DFT results

Within DFT (PBEsol), PdPt3Co4 [Pmmm, #47] is found to have a first-shell Co bond distance (max.) of 2.663 angstrom.

Within DFT (PBEsol), β1-ZnPd (-0.8% uniaxial deformation along [001]) is found to have a density of electronic states g(E) within roughly 0.2 eV on either side of the Fermi level of 0.212 states/eV per atom, a mean magnitude of the group velocity on the Fermi surface of 11.37 10⁵ m/s, a strain energy per atom of 0.190 meV atom⁻¹ and a tension-positive uniaxial stress of -0.593 GPa.

Within HSE06@PBE, AlGaIn2O6 [Cm, #8] (-3% biaxial strain in (001), no Poisson relaxation) is found to have a calculated energy gap of 3.52 eV.

Nb3Si4As2 [C222, #21] was studied in DFT (PBEsol), where its average volume per atom equals 14.9 Å³/atom.

Within DFT (PBEsol), PbCaF4 [R-3m, #166] (biaxial ε∥ = -1%, (0001) plane) is found to have an a-axis length of 3.971 angstrom, a c of 19.85 angstrom, a ρ of 5.943 g/cm^3, a mean distance to the closest neighbouring atom of 2.385 angstrom, a shortest bond length from Ca to its first coordination sphere of 2.335 angstrom and a first-shell Ca bond distance (max.) of 2.406 angstrom.

Within HSE06@PBE, Zn3CdMg2O6 [Cm, #8] (biaxial ε∥ = +1%, (001) plane) is found to have a calculated energy gap of 2.54 eV.

Within DFT (PBEsol), Mo2WN3 [Cmc2_1, #36] (biaxial ε∥ = +0.75%, (001) plane) is found to have an average volume per atom of 10.0 Å³/atom.

Within DFT (PBEsol), ZrHfSe4 [P-4m2, #115] (remark: without LO-TO splitting) is found to have a highest Γ-point phonon frequency of 231 cm^-1.

Within rigid-ion Morse (force field), SnSi2O6 [C2] (-1.5% uniaxial strain along [100]) is found to have a lowest optical phonon frequency at Γ (imaginary shown as negative) of 112.8 cm^-1.

Within r2SCAN meta-GGA, Cu3Ag3N2 [P-4m2, #115] (-1.5% uniaxial deformation along [110]) is found to have a calculated lowest direct band-gap energy E_dir of 0.655 eV.

Within DFT (PBEsol), Zn6SeTe5 [P3m1, #156] (-2% uniaxial deformation along [1-100]) is found to have a conduction-band effective mass of 0.11 m_e.

MnPt3 [P4/mmm] was studied in DFT (PBEsol) (remark: not the ground state), where its E_form equals -0.28 eV/atom.

Within HSE06@PBE, MoWO6 [P4mm, #99] (biaxial ε∥ = +1%, (001) plane) is found to have a calculated energy gap of 1.79 eV.

Within LAK, a nanosheet of Zn2NI is found to have a calculated lowest direct band-gap energy E_dir of 1.101 eV.

Within DFT (PBEsol), a nanosheet of hafnium diselenide (uniaxial strain of +1.6% in the sheet plane, transverse to the shortest primitive vector) (remark: without LO-TO splitting) is found to have a highest Γ-point phonon frequency of 224 cm^-1.

Experiment gives unstrained TiZrBa2O6 (alloy, Pm-3m) a band gap of 3.3 eV (diffuse reflectance). Within HSE06 hybrid DFT, TiZrBa2O6 [Fm-3m, #225] (biaxial ε∥ = +0.8%, (110) plane) is found to have a calculated energy gap of 3.83 eV.

Mg2SSe [R-3m, #166] was studied in PBEsol+D3(BJ), where its directionally averaged hole effective mass (harmonic mean) equals 0.399 m_e.

In the lab, Ni (fcc, Fm-3m) at ambient pressure shows a saturation moment per atom of 0.6 μB. hcp nickel (under 4.5 GPa pressure) was studied in r2SCAN meta-GGA, where its magnetic moment equals 0.69 μB per atom.

PtCo2RuSi8 [R3m, #160] was studied in PET-OMat-S (machine-learned potential), where its E_form equals -0.41 eV/atom.

Within optB88-vdW, tetragonal tungsten disilicide is found to have a density of electronic states g(E) within roughly 0.2 eV on either side of the Fermi level of 0.088 states/eV per atom.

PtTiSi2 [Pmn2_1, #31] was studied in DFT (PBEsol), where its ρ equals 8.765 g/cm^3, its mean distance to the closest neighbouring atom equals 2.542 angstrom, its a-axis length equals 4.023 angstrom, its unit-cell edge length b equals 5.560 angstrom, its c equals 5.067 angstrom and its average distance from the Ti site to its 16 nearest neighbors equals 2.974 angstrom.

Within DFT (PBE), a nanosheet of TiSTe (-2% equibiaxial in-plane strain) (remark: without LO-TO splitting) is found to have a highest Γ-point phonon frequency of 364 cm^-1.

In the lab, CdS (P63mc) at ambient pressure shows an electron mass of 0.2 m_e (300 K). Within LDA+SOC, cubic cadmium sulfide [F-43m, #216] (under 2 GPa pressure) is found to have a conduction-band effective mass of 0.10 m_e.

In experiments on unstrained ZrTiO4 (orthorhombic, Pbcn), the density is 5.06 g/cm³. Within DFT-LDA, zirconium titanate [I-4m2, #119] (biaxial ε∥ = +2%, (001) plane) is found to have an a-axis length of 3.938 angstrom, a c of 9.815 angstrom, a ρ of 4.432 g/cm^3, a mean distance to the closest neighbouring atom of 1.972 angstrom, a shortest bond length from Ti to its first coordination sphere of 1.935 angstrom and a first-shell Ti bond distance (max.) of 1.995 angstrom.